MgCu2 (Fd-3m)
functional: rVV10
volume: 15 Å³ per atom
measured: volume = 14.42 Å³/atom (diffraction)

gallium aluminum oxide Ga3AlO6 (Cm), +1.5% uniaxial strain along [001], other dimensions held
functional: HSE06@PBE
computed smallest direct gap: 4.182 eV
measured: Al0.5Ga1.5O3 (alloy, monoclinic beta, C2/m): band gap = 5.15 eV (film, XPS energy loss onset)

InBiNb2S4Se4, free-standing 2D crystal
functional: PW91
ionization potential: 5.8 eV

triiron boride (Cmcm)
functional: DFT-PBEsol
density: 7.969 g/cm³
mean distance to the nearest neighbour: 2.074 Å
lattice constant a: 2.827 Å
lattice constant b: 8.067 Å
lattice constant c: 6.519 Å
mean distance from the Fe site to its 2 nearest neighbours: 2.082 Å
measured: Fe3B (phase not stated): density = 7.383 g/cm³ (X-ray)

hafnium molybdenum rhenium sulfide HfMo2ReS8 (P3m1), -4.5% uniaxial strain along [0001]
functional: MS2
density of states within about 0.4 eV of the Fermi level: 0.267 states/eV per atom
spin polarisation near the Fermi level: 8.89 %
largest spin moment on one atom: 0.178 μB

magnesium cadmium zinc oxide Mg2CdZnO4 (P3m1), P3m1 order with 30% unlike pairs
functional: DFT (LDA)
remark: doubtful: it includes the strain energy of another functional's geometry
energy relative to the P3m1 order with 40% unlike pairs: 1.431 meV/atom

cobalt (Fd-3m)
functional: DFT-PBE
volume: 12 Å³ per atom
measured: Co (Fm-3m): volume = 11.13 Å³/atom (diffraction)

CuZn3O4 (Imm2)
functional: SevenNet-0 (machine-learned potential)
remark: doubtful: it relaxed to a cell whose proportions differ from the given one's by over 8%
bulk modulus: 113 GPa

intermetallic TaWCo3Cu (R3m), +0.5% biaxial strain in the (0001) plane
functional: DFT (LDA)
computed band gap: 0.0 eV

tantalum selenide Ta2Se5 (Cmmm)
functional: DFT (r2SCAN)
density: 6.309 g/cm³
mean distance to the nearest neighbour: 2.501 Å
lattice constant a: 5.129 Å
lattice constant b: 15.61 Å
lattice constant c: 4.975 Å
mean distance from the Se site to its first shell of neighbours: 2.541 Å

Au2Pb (Fd-3m), +3.6% biaxial strain in the (110) plane
functional: DFT-PBEsol
energy relative to the unstrained cell: 19.98 meV/atom
mean in-plane stress, positive in tension: 3.987 GPa

LiMnSnO4 (Pmc21), spins alternating (001) planes
functional: DFT-PBEsol
density: 5.184 g/cm³
mean distance to the nearest neighbour: 1.950 Å

VNbCP (P-6m2)
functional: PET-MAD-S 1.6 (machine-learned potential)
shear modulus (Hill average): 142.8 GPa
Young's modulus (Hill average): 352.7 GPa
elastic constant C11: 363.9 GPa
elastic constant C12: 138.2 GPa
elastic constant C13: 144.0 GPa
elastic constant C33: 425.2 GPa

WSeTe (P-6m2), +1.5% biaxial strain in the (0001) plane
functional: PBE+D3(BJ)
strain normal to the (0001) plane: -0.599 %

gallium arsenide (P6_3/mmc)
functional: GFN1-xTB (tight binding)
volume: 20 Å³ per atom
measured: GaAs (F-43m): volume = 22.59 Å³/atom (diffraction)

gallium aluminum antimonide GaAl2Sb3 (Cc)
functional: DFT (LDA)
remark: doubtful: it includes the strain energy of another functional's geometry
energy of formation: -0.1 eV per atom